Q: What does PET-OMat-S (machine-learned potential) give for tetragonal NbW2Pt3 (P4/mmm)?
A: The average volume per atom is 16 Å3/atom.

Q: What does DFT (PBEsol) give for monoclinic Ca2SeS2 (C2/m)?
A: The harmonic mean of the directional hole effective masses is 0.564 m_0.

Q: What does PBEsol+SOC give for Mo2SSe2Te (P3m1) (on the lattice of Hf2SSe2Te)?
A: The net spin moment is 0.0 μB per atom.

Q: What does r2SCAN meta-GGA give for orthorhombic Cs2SiP2 (Ibam)?
A: The average volume per atom is 33 Å3/atom.
Experimentally, it has a volume of 32.66 Å³/atom (diffraction).

Task: estimate the HSE06 hybrid DFT result for 4H-SiC (-1.5% biaxial strain in the (11-20) plane).
Answer: calculated band gap Eg 3.0 eV
Experimentally, unstrained SiC (4H, P63mc) has a band gap of 3.27 eV.

Task: estimate the r²SCAN+D3(BJ) result for tetragonal ZrTa3Si4Te4 (I4mm) (+1.2% biaxial strain in the (001) plane).
Answer: D(E) averaged from about 0.4 eV below to about 0.4 eV above EF 0.356 states/eV per atom, strain energy per atom 4.088 meV per atom and mean biaxial stress (tension positive) 2.510 GPa

Q: What does rev-vdW-DF2 give for Zn8S7Se (P3m1)?
A: The calculated Eg (direct) is 1.528 eV.

Q: What does HSE06 hybrid DFT give for rhombohedral SrCaPtAl (R3m)?
A: The calculated band gap Eg is 0.0 eV.

Q: What does r2SCAN meta-GGA give for rhombohedral ordered Sr0.5Ca0.5S0.5Se0.5 (R3m)?
A: The a is 4.231 Å, the c lattice constant is 20.77 Å, the mass density is 3.693 g/cm3 and the average nearest-neighbor distance ⟨dNN⟩ is 2.952 Å.

Q: What does DFT (PBEsol) give for MgZr3P (Pm-3m)?
A: The E_form is -0.4 eV/atom.

Q: What does HSE06 hybrid DFT give for HfTi2GeO8 (Cmmm) (on the lattice of HfSn2GeO8)?
A: The calculated Eg (direct) is 3.230 eV.

Q: What does PBEsol+U+D4 give for rhombohedral LuAlO3 (R-3c)?
A: The average volume per atom is 10 Å3/atom.

Task: estimate the r²SCAN+D3(BJ) result for trigonal Ti2SnSSe5 (P3m1).
Answer: lowest optical phonon frequency at Γ (imaginary shown as negative) 19.37 1/cm

Q: What does r2SCAN meta-GGA give for triclinic CaCl4 (P-1)?
A: The static k value is 9.

Q: What does MACE-MPA-0+D3(BJ) (machine-learned potential) give for 4H-ZnS (+2.25% shear strain between [1-100] and [11-20])?
A: The strain energy per atom is 0.895 meV per atom and the shear stress τ is 0.655 GPa.

Q: What does r²SCAN-L give for InAlP2 (I-42d)?
A: The average volume per atom is 23 Å3/atom.

Task: estimate the rVV10 result for alpha-AuO2F6 (at 1 GPa).
Answer: net spin moment 0.1 μB per atom

Task: estimate the DFT (PBEsol) result for anatase-type SnO2.
Answer: relative energy E_rel (reference: Pnma structure) -58.29 meV per atom

Task: estimate the BLYP result for monoclinic YCuS2 (Cm).
Answer: calculated band gap Eg 1.6 eV

Task: estimate the r²SCANh result for In3AlP2Sb2 (Cmm2).
Answer: calculated Eg (direct) 0.841 eV

Q: What does r2SCAN meta-GGA give for Mn3AsTe4 (I-42m) (remark: not the ground state)?
A: The mass density is 4.784 g/cm3, the average nearest-neighbor distance ⟨dNN⟩ is 2.740 Å, the a is 6.388 Å, the c lattice constant is 12.76 Å and the average nearest-neighbor distance at the 4-coordinate Mn site is 2.733 Å.

Q: What does r2SCAN meta-GGA give for monoclinic AuAsO2 (P2_1/m) (+1.6% biaxial strain in the (001) plane)?
A: The direction-averaged n(0) is 2.490.

Q: What does MS0 give for orthorhombic Ba2Cu3P (Pmm2) (remark: doubtful: it includes the strain energy of another functional's geometry)?
A: The E_form is -0.3 eV/atom.

Q: What does PET-OMat-S (machine-learned potential) give for Ca2PtNiGe2 (P-4m2)?
A: The E_form is -0.6 eV/atom.